Simulation summary

| Crystal | Symmetry | Case | Functional | Remark | Result | experiment |
|---|---|---|---|---|---|---|
| Sr5Ga2As6 (strontium gallium arsenide) | Pbam | - | r2SCAN | - | formation energy per atom -1.1 eV atom⁻¹ | - |
| alpha-BaCu2Se2 | - | - | r2SCAN | - | volume per atom 22 Å^3/atom | volume 21.75 Å³/atom (diffraction) |
| CdZnSn2As4 (cadmium zinc tin arsenide) | I-4 | - | HSE06 | - | calculated VBM–CBM gap 0.5 eV | - |
| Ag2HgSnTe2Se2 | P1 | - | r2SCAN+rVV10 | - | mass per unit volume 6.49 g/cc; E_hull (compound itself excluded from the hull) 37 meV per atom; cohesive energy per atom 2.82 eV atom⁻¹ | - |
| BaCaI4 (barium calcium iodide) | P2/c | - | r2SCAN+U ΔSCF, scaled to measurement | - | predicted lowest Ce³⁺ 4f → 5d excitation energy 3.19 eV | - |
| monoclinic V2O3 | - | (1 0 0) slab | r2SCAN+U+rVV10 | - | specific surface energy 1.6 J/m² | - |
| intermetallic Ca3Pd6Bi5 | Immm | (0 1 1) slab | r2SCAN | perhaps lowered by a distortion | specific surface energy 0.6 J/m² | - |
| Sr3Sc4O9 | R3 | - | r2SCAN | - | E_hull (compound itself excluded from the hull) 27 meV per atom; cohesive energy per atom 6.47 eV atom⁻¹ | - |
| ScPdGe (scandium palladium germanide) | P-62m | (11-21) slab | r2SCAN | - | specific surface energy 1.4 J/m² | - |
| intermetallic LiIr4Al3 | Im-3m | - | r2SCAN | - | net magnetization 0.0 Bohr magnetons per atom | - |
| intermetallic Y12Cu5Bi | Immm | - | r2SCAN | - | mean formation energy of a set of vacancies 1.37 eV | - |
| Sr6P3N | R-3 | - | DD-r2SCANH with spin-orbit coupling | - | smallest vertical gap relative to the band gap Eg, both from DD-r2SCANH 0.21 eV | - |
| MgCo6P4 | P-6m2 | - | r2SCAN | the magnetic order is undecided | largest atomic magnetic moment 0.49 μB; μ_0M_s 0.19 T; magnitude of the spin polarization at the Fermi level 27 %; energy of the lowest non-ferromagnetic order relative to the ferromagnetic state 3 meV per magnetic atom | - |
| Sc2Te3 (scandium telluride) | Fddd | spin polarization neglected | r2SCAN+rVV10 | - | mass per unit volume 5.29 g/cc; cohesive energy per atom 4.63 eV atom⁻¹ | Sc2Te3 (hexagonal): density 5.29 g/cm³ (298 K); Sc2Te3 (phase not stated): cohesive energy 4.38 eV per atom (heats of formation) |
| BaGaN (barium gallium nitride) | C2/m | - | r2SCAN | - | mass per unit volume 5.20 g/cc; E_hull (compound itself excluded from the hull) 53 meV per atom; cohesive energy per atom 3.85 eV atom⁻¹; DOS(EF) 0.24 per eV per atom | - |
| NbNiSi (niobium nickel silicide) | Pnma | - | r2SCAN | - | ⟨γ⟩_Wulff 2.525 J/m²; dominant facet family's share of the equilibrium crystal shape (ECS) area 33 %; flatness of the Wulff polyhedron 1; elongation of the equilibrium crystal shape 1.03; Wadell sphericity of the Wulff polyhedron 0.95; E_f of a 5 nm nanoparticle -0.490 eV atom⁻¹ | - |